r²SCAN predicts that Mg3BN3 (P4/mmm) (-1.2% uniaxial strain along [110]) has a cell volume per atom of 10.6 A^3/atom. Experimentally, unstrained Mg3BN3 (P63/mmc) has a volume of 12.46 Å³/atom (diffraction).

PET-OMat-S (machine-learned potential) predicts that Ni2YGeSb (I4mm) has a formation energy from the elements of -0.61 eV per atom.

r²SCAN predicts that wurtz-kesterite ZnCu2SiS4 (+1.5% biaxial strain in the (001) plane, other dimensions held) has a lowest zone-center optical phonon frequency (negative if imaginary) of 70.97 1/cm, an ε∞ (isotropic average) of 6.711 and a static refractive index n(0) averaged over directions of 2.591.

MS2 gives HfLaP2 (R-3m) a cell volume per atom of 21.7 A^3/atom.

r²SCAN predicts that CuKH2 (C2/m) has a lowest zone-center optical phonon frequency (negative if imaginary) of 63.82 1/cm, an ε∞ (isotropic average) of 4.086 and a static refractive index n(0) averaged over directions of 2.021.

r²SCAN predicts that InCuS2 (P3m1) has a calculated band gap of 0.00 eV. In experiments on InCuS2 (phase not stated), the band gap is 1.55 eV (77 K).

PBEsol+D3(BJ) gives Zn3Mg2S3Te2 (R3m) a calculated minimum vertical band gap of 0.402 eV.

MACE-MPA-0 (machine-learned potential) gives LaZnSi (I-4m2) a cell volume per atom of 22.4 A^3/atom.

GGA-PBEsol gives Hf2ScMgN (P4/mmm) a cell volume per atom of 17.4 A^3/atom.

r²SCAN gives NaH2SI (Pmma) a CBM effective mass of 0.36 mₑ.

GGA-PBEsol predicts that Cd3ZnS2Te2 (Fmm2) has a S-wave velocity of the polycrystalline material of 1.795 km s⁻¹ and a Debye temperature derived from elastic moduli of 198.8 K.

DFT-LDA predicts that Ca2BaAs2 (P-3m1) has a cell volume per atom of 30.8 A^3/atom.

r²SCAN predicts that L12 Ru3Nb (+1% uniaxial strain along [001]) has a density of 11.30 g/cm3, a mean nearest-neighbor separation of 2.728 angstrom, a min. Ru–1NN distance of 2.728 angstrom, a maximum distance from Ru to its first-shell neighbors of 2.746 angstrom and an average lateral strain of -0.358 %.

HSE gives Ti2HfC3 (P3m1) a density of 6.154 g/cm3, a mean nearest-neighbor separation of 2.046 angstrom, an a of 3.413 angstrom, a unit cell dimension c of 8.296 angstrom and an average Ti-site bond length (4 nearest neighbors) of 2.057 angstrom.

HISS predicts that PtCa4 (Pm-3m) (on the lattice of Ca4Ni) has a calculated band gap of 0.00 eV.

DFT-LDA gives Sr2CP2ClBr (Cm) (remark: doubtful) a CBM effective mass of 2.25 mₑ.

r²SCAN predicts that Pt6MoTi (P4/mmm) has an electronic DOS in a window of about ±0.2 eV centered on the Fermi energy of 0.678 states/eV per atom, a spin polarization around the Fermi energy of 70.69 % and a largest on-site spin moment of 1.605 μB.

GGA-PBEsol gives scheelite-type ScVO4 (I41/a) an εs of 23.1.

r²SCAN predicts that CaAuZn2Si (I4mm) has a calculated band gap of 0.00 eV.

HSE predicts that FeTiO3 (Amm2) (remark: without LO-TO splitting) has a highest-frequency Γ mode without LO–TO splitting of 679 1/cm. Experiment gives FeTiO3 (ilmenite, R-3) a highest zone-centre phonon of 681.7 cm⁻¹ (300 K, Raman spectroscopy).

HSE predicts that AgSr2As (R-3m) has a density of 4.219 g/cm3, a mean nearest-neighbor separation of 3.188 angstrom, an a of 4.617 angstrom, a unit cell dimension c of 22.90 angstrom and an average As-site bond length (6 nearest neighbors) of 3.086 angstrom.

GGA-PBEsol gives SrBaSbI (R3m) a lowest zone-center optical phonon frequency (negative if imaginary) of 54.39 1/cm.

DFT-LDA gives chalcopyrite GaCuSe2 a formation energy from the elements of -0.39 eV per atom. Measurements on GaCuSe2 (I-42d) find a formation enthalpy of -316.6 kJ/mol.

HSE06+D3 gives SnHfS4 (P3m1) (+4.5% uniaxial strain along [1-100]) a calculated minimum vertical band gap of 2.640 eV, an energy difference ΔE with respect to the unstrained lattice of 17.55 meV atom⁻¹ and a stress along the uniaxial loading direction (positive for tension) of 5.354 GPa.

HSE predicts that Cu2LaMg (Fm-3m) (+3.6% biaxial strain in the (111) plane) has an electronic DOS in a window of about ±0.2 eV centered on the Fermi energy of 0.672 states/eV per atom, an avg. Fermi velocity vF of 4.498 10⁵ m/s and an average in-plane stress (σxx + σyy)/2 (tensile > 0) of 2.318 GPa.

HSE predicts that Ti2Pb (Cmcm) (remark: doubtful: it relaxed to a cell whose proportions differ from the given one's by over 8%) has a lowest zone-center optical phonon frequency (negative if imaginary) of 75.66 1/cm.

GGA-PBEsol gives GaKSiSeS3 (P1) an isotropic shear modulus μ (Hill approximation) of 8.91 GPa, an isotropic Young's modulus in the Voigt–Reuss–Hill (VRH) scheme of 23.76 GPa, a Poisson's ratio (Hill) of 0.334, a polycrystalline P-wave velocity of 3.585 km s⁻¹ and a S-wave velocity of the polycrystalline material of 1.790 km s⁻¹.

HSE gives YGa2AlAs4 (I-42m) a CBM effective mass of 0.13 mₑ.

optB88-vdW predicts that TiV2TaC4 (R3m) has an electronic DOS in a window of about ±0.2 eV centered on the Fermi energy of 0.440 states/eV per atom.

GGA-PBEsol gives Au2LaCaAs2 (P-3m1) (remark: without LO-TO splitting) a highest-frequency Γ mode without LO–TO splitting of 189 1/cm.

rVV10 gives Pb2ZnO2Br2 (C2/m) (on the lattice of Pb2ZnO2I2) a lowest zone-center optical phonon frequency (negative if imaginary) of 37.49 1/cm.

r²SCAN predicts that Zn3Mg2O5 (I-4m2) (at 6 GPa) has an a of 3.193 angstrom, a unit cell dimension c of 22.34 angstrom, a density of 4.735 g/cm3, a mean nearest-neighbor separation of 1.945 angstrom, a min. Zn–1NN distance of 1.953 angstrom and a maximum distance from Zn to its first-shell neighbors of 1.956 angstrom.